DFT results

At the r2SCAN level, V2MnOs2 (space group I4mm, No. 107) shows a N(E) within ~0.4 eV of EF of 0.807 states/eV per atom, a highest phonon frequency at q = 0 for the cell used in the calculation of 343.9 cm⁻¹ and a V2Mn3–V2Os3 mixing energy (I4/mmm endmembers as reference) of -55.90 meV/atom.
At the LAK level, Ca4Pt (space group Pm-3m) shows a N(E) within ~0.2 eV of EF of 0.610 states/eV per atom.
According to vdW-DF-cx, Au5Al3 (space group Cmmm) has a N(E) within ~0.2 eV of EF of 0.230 states/eV per atom.
At the r2SCAN+rVV10 level, Li2ReBr5Cl (space group P1, No. 1) (remark: not the ground state) shows a mean interatomic distance between bromine and its 3 nearest neighbouring atoms of 2.633 Å.
According to PET-OMat-S+D3(BJ) (machine-learned potential), InGaSe2Te (space group Cm, No. 8) has a bulk modulus K of 27 GPa.
At the r2SCAN+rVV10 level, MoRu5 (space group P-62m) shows a volume per atom of 13.7 A^3/atom.
At the r2SCAN+rVV10 level, SrPbCu2O2S2 (space group P3m1) (remark: without LO-TO splitting) shows a highest optical phonon frequency at Γ of 510 cm⁻¹.
At the GAM level, PdNiSi (space group P42/mmc, No. 131) shows a volume per atom of 14.1 A^3/atom.
At the r2SCAN level, Ga2Te5 (space group I4/m, No. 87) (under biaxial strain of -2.4% in the (001) plane) shows a frequency of the lowest Γ-point optical mode (negative values denote imaginary frequencies) of 70.04 cm⁻¹, a Tr(κL)/3 at room temperature of 3.425 W/(m K), a κL perpendicular to c at room temperature of 2.837 W/(m K), a lattice thermal conductivity in the c direction at room temperature of 4.599 W/(m K) and an isotopically pure lattice thermal conductivity κ_pure at room temperature, averaged over x, y and z of 3.490 W/(m K).
According to PBEsol, RbNaZn2P2 (space group P-3m1, No. 164) has a volume per atom of 22.5 A^3/atom.
According to LDA, Ba2SeH2 (space group I4/mmm, No. 139) (remark: without LO-TO splitting) has a highest optical phonon frequency at Γ of 886 cm⁻¹.
At the r2SCAN level, TiNbVW (space group F-43m, No. 216) (P = 6 GPa) shows an a-axis lattice constant of 6.272 Å, a mass density of 10.11 g/cm³, a mean distance to the closest neighbouring atom of 2.716 Å, a minimum first-shell coordination distance d_min of W of 2.716 Å, a d_max from W to its first coordination shell of 2.716 Å and a change in cell volume of -2.939 %.
According to r2SCAN+D3(BJ), Zr3S3Se2Te (space group P3m1, No. 156) (under biaxial strain of -1.6% in the (0001) plane) has an out-of-plane strain normal to (0001) of 0.837 %.
At the AM05 level, MnWV4 (space group I-4m2) (remark: doubtful: it includes the strain energy of another functional's geometry) shows a WV2–MnV2 mixing energy (Fd-3m endmembers as reference) of 45.44 meV/atom.
According to r2SCAN, CdPtSn2O6 (space group Cmmm, No. 65) (under uniaxial strain of -1.5% in the [001] direction) has an a-axis lattice constant of 7.516 Å, a lattice parameter b of 10.39 Å, a lattice constant c of 3.198 Å, a mass density of 8.519 g/cm³, a mean distance to the closest neighbouring atom of 2.066 Å and a minimum first-shell coordination distance d_min of O of 2.003 Å.
At the MACE-MPA-0 (machine-learned potential) level, CaCdO2 (space group P3121, No. 152) shows a Hill-averaged shear modulus GH of 22.05 GPa, an aggregate Young's modulus Y (VRH) of 60.74 GPa, a second-order elastic constant C11 of 123.2 GPa, a second-order elastic constant C12 of 82.21 GPa, a second-order elastic constant C13 of 54.18 GPa and a second-order elastic constant C33 of 120.7 GPa.
At the r2SCAN level, LaLuV2O8 (space group I-4m2, No. 119) (under biaxial strain of -0.5% in the (001) plane) shows an energy relative to the unstrained structure of 0.499 meV/atom and a mean in-plane stress (negative in compression) of -1.162 GPa.
According to PBEsol, SrZrF6 (space group Fm-3m) has a volume per atom of 21.5 A^3/atom.
At the optB86b-vdW level, AcLaTl2Se3S (space group Pm, No. 6) (remark: doubtful: it includes the strain energy of another functional's geometry) shows an AcLaTl2Se4–AcLaTl2S4 mixing energy (P2/m endmembers as reference) of 4.161 meV/atom.
According to HSEsol+SOC, LaY4Ag (space group P4/mmm, No. 123) has a N(E) within ~0.2 eV of EF of 1.339 states/eV per atom.
At the HSE06 level, Co3CuN (space group Pm-3m) shows a formation energy from the elements of -0.04 eV per atom.
According to SevenNet-0 (machine-learned potential), HfZr2TiN4 (space group Pmmm, No. 47) has a bulk modulus K of 269 GPa.
In the lab, BaSnO3 (Pm-3m) shows a volume of 13.87 Å³/atom (diffraction). At the MS-PBEl level, BaSnO3 (space group R-3c, No. 167) shows a volume per atom of 14.4 A^3/atom.
According to PBEsol, InAl6P7 (space group R3m, No. 160) has a bulk modulus K of 84 GPa.